Simulation summary

[PBEsol] YCoAl₂ (Cmcm, #63): volume = 17.2 Å^3/atom
[PET-OMat-S (machine-learned potential)] Cr₄AgZnTe₈ (F4̄3m, #216): volume = 27.0 Å^3/atom
[r2SCAN] DyAgSb₂ (P4/nmm, #129): volume = 24.8 Å^3/atom; vs lab value: volume = 23.78 Å³/atom (diffraction)
[PET-OMat-S+D3(BJ) (machine-learned potential)] HfSSe (P2₁/m, #11): volume = 23.1 Å^3/atom
[r2SCAN] Pt₈Au (Immm, #71): volume = 15.5 Å^3/atom
[PBEsol] ullmannite-type IrSbSe: volume = 19.7 Å^3/atom
[r2SCAN] AgIn₂BiTe₂ (I4̄m2, #119): volume = 35.6 Å^3/atom
[r²SCAN+D3(BJ)] Al2SnSi3O11 (P1): volume = 13.2 Å^3/atom
[r2SCAN] Tl4Cr2F2I5Cl (C2/m): volume = 30.4 Å^3/atom
[PET-OMat-S (machine-learned potential)] Ti₃MoCo₂ (Cmmm, #65): volume = 14.0 Å^3/atom
[r²SCAN+D3(BJ)] ZnPS₃ (P1̄, #2): volume = 20.9 Å^3/atom
[PET-OMAD-S (machine-learned potential)] Zr₃Ta₃SiGe₂ (P6̄, #174): volume = 17.9 Å^3/atom
[PBEsol] Sc₂ZnAl₃ (R3̄m, #166): volume = 17.3 Å^3/atom
[rev-vdW-DF2] V2Se (P4/nmm): volume = 15.7 Å^3/atom
[rVV10] HfNbSn₂S₈ (Pm, #6): volume = 22.7 Å^3/atom
[r²SCAN+SOC] VW2Si6 (I4/mmm): volume = 13.1 Å^3/atom
[Stillinger-Weber (force field)] Cd₂Hg₄Zn₆Te₅Se₇ (C2, #5): volume = 27.6 Å^3/atom
[r²SCAN+rVV10] MgTi₃O₆ (R3̄, #148): volume = 10.6 Å^3/atom
[PBEsol] KZnSb (P63/mmc): volume = 30.0 Å^3/atom; vs lab value: volume = 31.24 Å³/atom (diffraction)
[r2SCAN] Li3NbO4 (Pmn21): volume = 11.1 Å^3/atom; vs lab value: Li3NbO4 (C2/m): volume = 9.39 Å³/atom (20 K, diffraction)
[PET-MAD-S 1.6+D3(BJ) (machine-learned potential)] Ba2Se3 (I41md): volume = 31.9 Å^3/atom
[PBEsol] Ti₃Ru₄Al (Pmmm, #47): volume = 13.9 Å^3/atom
[EAM (force field)] AgCu₇ (I4/mmm, #139): volume = 12.5 Å^3/atom
[r²SCAN+rVV10] Bi₃GaS₃TeSe₂ (Pm, #6): volume = 28.1 Å^3/atom